Compound; Symmetry; Case; Method; Remark; Result; experiment
ordered Zn₀.₆Cd₀.₄S₀.₄Te₀.₆; No. 8; -; PET-MAD-S 1.6 (machine-learned potential); -; volume 27.0 Å³ per atom; -
CoNiZnSi (cobalt nickel zinc silicide); No. 216; -; HSE12s; doubtful; volume 11.7 Å³ per atom; -
intermetallic MgPd₂; No. 227; -; r2SCAN+SOC; doubtful; near-Fermi-level density of states (DOS, window half-width ≈ 0.2 eV) 0.539 states/eV per atom; -
K₂CoO₂F; No. 164; -; BEEF-vdW; -; electron effective mass 4.21 m_e; -
layered hexagonal MgMoN₂; -; -3% biaxial strain parallel to (10-10); optB88-vdW; -; volume 9.3 Å³ per atom; unstrained MgMoN2 (P63/mmc): volume = 9.68 Å³/atom (298 K, diffraction)
Ca₂Rh₃As (calcium rhodium arsenide); No. 166; -; DFT (LDA); -; near-Fermi-level density of states (DOS, window half-width ≈ 0.2 eV) 0.517 states/eV per atom; -
rocksalt aluminium nitride; -; +2.4% biaxial strain parallel to (001); DFT-r2SCAN; without LO-TO splitting; highest Γ-point phonon frequency 559 1/cm; AlN (F-43m): highest zone-centre phonon = 646 cm⁻¹ (film, infrared spectroscopic ellipsometry)
intermetallic Ca₆Cu₂AuBi₃; No. 71; -; rev-vdW-DF2; -; formation energy per atom -0.60 eV/atom; -
KNaSnPbBr₆; No. 146; -; LAK; doubtful; electron effective mass 0.65 m_e; -
intermetallic TiAuZn₂; No. 216; -; DFT-HSE06; -; "near-Fermi-level density of states (DOS, window half-width ≈ 0.2 eV) 0.386 states/eV per atom; Fermi-surface average of vF 5.309 10⁵ m/s"; -
intermetallic Ti₄IrPt; No. 123; -; DFT-PBEsol; -; "elastic modulus C33 241.2 GPa; elastic modulus C44 117.0 GPa; intraband plasma frequency ωp (isotropic average) 4.320 eV; in-plane Drude plasma frequency 4.619 eV; intraband plasma frequency ωp (E ∥ c) 3.648 eV; direction-averaged resistivity scaling figure of merit (ρ0λ) 12.37 10⁻¹⁶ Ω m²"; -
W₃Si₂ (tungsten silicide); No. 127; -; DFT-PBEsol; -; near-Fermi-level density of states (DOS, window half-width ≈ 0.2 eV) 0.497 states/eV per atom; -
intermetallic BaAgGa₃; No. 107; biaxially strained by +2.4% in the (001) plane, cell otherwise fixed; DFT-PBEsol; without LO-TO splitting; highest Γ-point phonon frequency 156 1/cm; -
ordered Ga₀.₂In₀.₈P₀.₄As₀.₆; No. 44; +2% biaxial strain parallel to (001); DFT-r2SCAN; -; min. optical phonon freq. at Γ (imag. as negative) 47.97 1/cm; -
pyrochlore lutetium stannate; -; -; r2SCAN+rVV10; -; calculated minimum vertical band gap 3.470 eV; -
MgCd₂Zn₃Se₆ (magnesium cadmium zinc selenide); No. 156; -; DFT-r2SCAN; -; calculated minimum vertical band gap 1.372 eV; -